Computed values

zinc-blende CdTe [F-43m, #216] by PBEsol (remark: doubtful) => orientation-averaged phonon thermal conductivity at 300 K 6.203 W m⁻¹ K⁻¹, average κ_L at 300 K (isotopically pure) 6.354 W m⁻¹ K⁻¹; vs measured: thermal conductivity = 5.85 W/(m K) (sphalerite, 300 K)
purple plague (Al2Au) [Fm-3m, #225], +2% biaxial strain in the (001) plane by LDA => mean density of states in a window of roughly ±0.2 eV centred on E_F 0.301 states/eV per atom, mean Fermi velocity ⟨v_F⟩ 10.62 10⁵ m/s, strain-induced change in total energy 5.867 meV/atom, mean in-plane stress (negative in compression) 2.765 GPa
trigonal Cd2CaP2 [P-3m1, #164], +1.2% biaxial strain in the (0001) plane by PBEsol => wavenumber of the lowest-lying optical phonon at the Brillouin zone centre (negative if imaginary) 73.65 cm⁻¹, orientation-averaged phonon thermal conductivity at 300 K 3.383 W m⁻¹ K⁻¹, κ_L perpendicular to c at 300 K 3.653 W m⁻¹ K⁻¹, lattice thermal conductivity parallel to c (300 K) 2.844 W m⁻¹ K⁻¹, average κ_L at 300 K (isotopically pure) 3.431 W m⁻¹ K⁻¹
Al6PN5 [P31m] by PBE => E_form -1.16 eV atom⁻¹
NbW3 [Pm-3m] by r2SCAN => mean density of states in a window of roughly ±0.2 eV centred on E_F 1.397 states/eV per atom, mean Fermi velocity ⟨v_F⟩ 3.514 10⁵ m/s, polarization-averaged intraband plasma energy 7.419 eV, direction-averaged ρλ 4.966 10⁻¹⁶ Ω m²
hexagonal Be [P63/mmc, #194], +1.5% biaxial strain in the (10-10) plane by PBEsol => cell volume per atom 8.0 Å^3/atom; vs measured: unstrained Be (P63/mmc): volume = 8.11 Å³/atom (diffraction)
rock-salt CaO [Fm-3m], at 16 GPa by PET-OMAD-S (machine-learned potential) => Voigt–Reuss–Hill shear modulus 92.00 GPa, Hill Young's modulus E_H 234.6 GPa, elastic constant C11 366.9 GPa, elastic constant C12 77.05 GPa, elastic constant C44 67.30 GPa, ν (Hill average) 0.275; vs measured: CaO (Fm-3m) at ambient pressure: shear modulus = 81 GPa, Young's modulus = 200 GPa (ceramic), C44 = 83 GPa, Poisson's ratio = 0.21 (300 K, isotropic average from elastic moduli); CaO (lime, Fm-3m) at ambient pressure: C12 = 60 GPa (single crystal, 298 K); CaO (rock salt, Fm-3m) at ambient pressure: C11 = 221.89 GPa (298 K, sound velocities)
cubic In3Lu [Pm-3m, #221] by PBEsol => bulk modulus K 63 GPa
wurtzite GaN [P63mc], -0.75% biaxial strain in the (0001) plane by PBEsol => cell volume per atom 11.2 Å^3/atom; vs measured: unstrained GaN (P63mc): volume = 11.52 Å³/atom (diffraction)
cubic ordered Ga0.25Al0.75As [P-43m, #215] by LDA (remark: doubtful: it includes the strain energy of another functional's geometry) => E_form -0.43 eV atom⁻¹
wurtzite LiI by PBEsol => E_form -1.38 eV atom⁻¹; vs measured: LiI (Fm-3m): formation enthalpy = -64.8 kcal/mol (single crystal, 298 K)
zincite (ZnO), +2.4% biaxial strain in the (0001) plane by PBEsol => Voigt–Reuss–Hill shear modulus 40.82 GPa, Hill Young's modulus E_H 111.0 GPa, elastic constant C11 196.2 GPa, elastic constant C12 113.3 GPa, elastic constant C13 99.70 GPa; vs measured: unstrained ZnO (P63mc): shear modulus = 44.2 GPa, C11 = 209.7 GPa (single crystal), C12 = 121.1 GPa (single crystal, 300 K); unstrained ZnO (wurtzite, P63mc): Young's modulus = 124 GPa (Voigt average from measured single-crystal stiffnesses), C13 = 106.1 GPa (298 K)